DFT results

With LAK, we obtain for Nb1 Se5 W1 (space group P21/m) (ε_biax = +2.4% in the (100) plane) an electronic density of states near the Fermi level (within about 0.4 eV) of 0.174 states/eV per atom. With rSCAN, we obtain for CuBiSeTe (space group R-3m) an average electron effective mass of 0.12 m_e. Calculations on hafnium triselenide (HfSe3) (space group P21/m) (ε_biax = -1% in the (001) plane) with LDA (remark: doubtful: the gap is so narrow that the bands may be crossed or inverted) yield a calculated bandgap of 0.08 eV. Measurements on unstrained HfSe3 (P21/m) find a band gap of 1.02 eV. With r2SCAN, we obtain for Bi3 Mg4 O14 Sb1 (space group C2/m) an average Mg-site bond length (first coordination sphere) of 2.296 Å. Calculations on Al3 Ta1 Ti2 (space group Cmmm) (uniaxial [100] strain of -3.6%, laterally clamped) with r2SCAN yield an electronic density of states near the Fermi level (within about 0.2 eV) of 0.599 states/eV per atom, a strain energy of 14.19 meV/atom and an applied uniaxial stress (σ > 0 for tension) of -7.407 GPa. Calculations on C4 Ta1 Ti1 W2 (space group P2/m) with PBEsol yield an electronic density of states near the Fermi level (within about 0.2 eV) of 0.347 states/eV per atom. Calculations on S6 Sn1 Ti1 Zr1 (space group R3) (+2% (0001) biaxial strain, out-of-plane dimension fixed) with HSE12s yield a calculated bandgap of 1.19 eV. With HSE06, we obtain for Co1 Hf6 Se2 (space group P-62m) (+1.6% [1-100] uniaxial strain) an electronic density of states near the Fermi level (within about 0.2 eV) of 0.396 states/eV per atom, a strain energy of 2.399 meV/atom and an applied uniaxial stress (σ > 0 for tension) of 2.617 GPa. Calculations on Ca2Ni3PdGe2P2 (space group C2) (on the lattice of Ca2PdRh3Ge2P2) with r2SCAN yield an average nearest-neighbor distance of 2.472 Å and an average of the 4 shortest interatomic distances from the Ni site of 2.352 Å. Calculations on Ni5 Sn2 (space group P4/mmm) with HSE06 yield an electronic density of states near the Fermi level (within about 0.2 eV) of 0.235 states/eV per atom, a Hill shear modulus of 55.72 GPa, an E_Hill of 149.3 GPa, a single-crystal elastic constant C11 of 191.4 GPa, a single-crystal elastic constant C12 of 126.9 GPa and a single-crystal elastic constant C13 of 139.9 GPa. With LDA, we obtain for Co4 Fe1 Sn5 (space group P4/mmm) an electronic density of states near the Fermi level (within about 0.2 eV) of 0.898 states/eV per atom, a spin polarization near the Fermi level of -43.22 % and a highest spin moment of any atom of 1.270 μB. With r2SCAN, we obtain for Ga3 Pt4 Sc1 Sr2 (space group P-4m2) a V/N of 20.3 Å³/atom. Calculations on ordered In0.75Ga0.25Te0.5S0.5 (space group F222) (under 4.5 GPa pressure) with r2SCAN yield an average nearest-neighbor distance of 2.751 Å. With r2SCAN, we obtain for As4 S1 Sc4 Zn1 (space group R3m) an average electron effective mass of 3.91 m_e. Calculations on La4Ge2SSe (space group P2/m) with rMS-RPBEl yield a calculated bandgap of 0.00 eV. Calculations on Co2 Nb3 Rh1 (space group Cm) (under 3 GPa pressure) with optPBE-vdW yield a calculated bandgap of 0.00 eV.